Task: estimate the r²SCAN0 result for Cd2Pb3Sn3S8 (Pmm2) (+0.5% uniaxial deformation along [100]).
Answer: calculated Eg 0.88 eV

Q: What does rVV10 give for PuRh2Si2 (I4/mmm) (biaxially strained by +2% in the (100) plane) (remark: not the ground state)?
A: The calculated Eg is 0.00 eV.

Task: estimate the DFT (PBEsol) result for Ni4Al5 (P-1).
Answer: calculated Eg 0.00 eV

Q: What does DFT (PBEsol) give for GdCoPbSi2 (Aem2) (under 7.5 GPa)?
A: The calculated Eg is 0.00 eV.

Q: What does DD-r²SCANH give for Xe (xenon) (Im-3m)?
A: The calculated Eg is 10.09 eV.
When Xe (solid, Fm-3m) is measured, the band gap is 9.3 eV (55 K).

Q: What does HSE06+D3 give for WMo2Se4Te2 (P3m1)?
A: The calculated Eg is 0.91 eV.

Task: estimate the hybrid DFT (HSE06) result for Mg3VO4 (Cmmm).
Answer: calculated Eg 3.23 eV

Q: What does SCAN give for YNi4B (P6/mmm) (biaxially strained by +0.5% in the (0001) plane)?
A: The calculated Eg is 0.00 eV.
As measured, unstrained YNi4B (P6/mmm) has a band gap of 0 eV (a metal, no gap).

Q: What does DD-RSH-CAM give for KTlI2 (R-3m) (under 8 GPa)?
A: The calculated Eg is 3.56 eV.

Q: What does HSE12 give for GdAsO4 (gadolinium arsenate) (I41/a) (constrained to the GdTaO4 lattice)?
A: The calculated Eg is 6.18 eV.

Q: What does WC give for NaH (sodium hydride) (P63mc) (constrained to the AgH lattice)?
A: The calculated Eg is 3.87 eV.

Task: estimate the DFT (PBEsol) result for 2H-LiTaS2 (P63/mmc) (-1% uniaxial deformation along [1-100]).
Answer: calculated Eg 0.69 eV

Q: What does HSEsol+SOC give for Ti2Au2AlTl (P-4m2)?
A: The calculated Eg is 0.73 eV.

Q: What does hybrid DFT (HSE06) give for rock-salt yttrium nitride (Fm-3m) (+2.25% shear, axes [001] and [110])?
A: The calculated Eg is 1.03 eV.
When unstrained YN (Fm-3m) is measured, the band gap is 1.5 eV.

Q: What does DFT (r2SCAN) give for Cr2C (dichromium carbide) (Fddd) (biaxially strained by -4.5% in the (001) plane)?
A: The calculated Eg is 0.00 eV.

Task: estimate the optPBE-vdW result for ZnSbAs (P3m1) (-4.5% biaxial strain in (0001), no Poisson relaxation).
Answer: calculated Eg 0.00 eV

Task: estimate the HLE17 result for Sn3HfS3Se5 (P3m1).
Answer: calculated Eg 1.02 eV

Task: estimate the HSE12s result for Zr2Sn (P4/nmm).
Answer: calculated Eg 0.00 eV

Q: What does MS1 give for SrPbH2O2ClBr (P3m1) (+1.6% uniaxial strain along [11-20])?
A: The calculated Eg is 3.38 eV.

Task: estimate the LAK result for NaFe2BiO6 (R3) (treated as non-magnetic).
Answer: calculated Eg 0.00 eV

Q: What does HSEsol give for RuTeSe (P2/m)?
A: The calculated Eg is 0.46 eV.

Q: What does DD-PBE0 give for NaSrZrBiO6 (F-43m)?
A: The calculated Eg is 3.56 eV.

Q: What does DFT (PBEsol) give for InGaMgO4 (R3m) (+1.6% biaxial strain in (0001), no Poisson relaxation)?
A: The calculated Eg is 1.90 eV.

Q: What does DFT (r2SCAN) give for Ta4CrW3N4 (I4mm) (biaxially strained by -1.5% in the (001) plane)?
A: The calculated Eg is 0.00 eV.

Q: What does HSE06+D3(BJ) give for AsSe (arsenic monoselenide) (P21/c) (under 4 GPa)?
A: The calculated Eg is 1.24 eV.
Experiment gives AsSe (amorphous) at ambient pressure an optical gap of 1.55 eV (298 K, photon energy where absorption coefficient is about 8 cm-1, optical transmission).

Task: estimate the mBJ result for NaBi2TaO6 (R3) (R3-ordered, unlike-pair fraction 50%).
Answer: calculated Eg 3.79 eV

Task: estimate the DD-RSH-CAM result for C10Br8N2 (P21/c) (under 2 GPa).
Answer: calculated Eg 4.25 eV

Q: What does DFT (PBEsol) give for Mn3Si (trimanganese silicide) (Fm-3m) (remark: doubtful)?
A: The calculated Eg is 0.00 eV.
When it is measured, the band gap is 0 eV (a metal, no gap).

Task: estimate the HSE03 result for NiSe5SF2 (P1).
Answer: calculated Eg 1.76 eV

Task: estimate the mBJ result for Y3Lu3Ta2O14 (C2).
Answer: calculated Eg 4.53 eV

Task: estimate the PBEsol+D3(BJ) result for InGa3Sb3As (R3m).
Answer: calculated Eg 0.00 eV

Task: estimate the PBE0 result for Zn2In2As2SeS (Pm).
Answer: calculated Eg 1.54 eV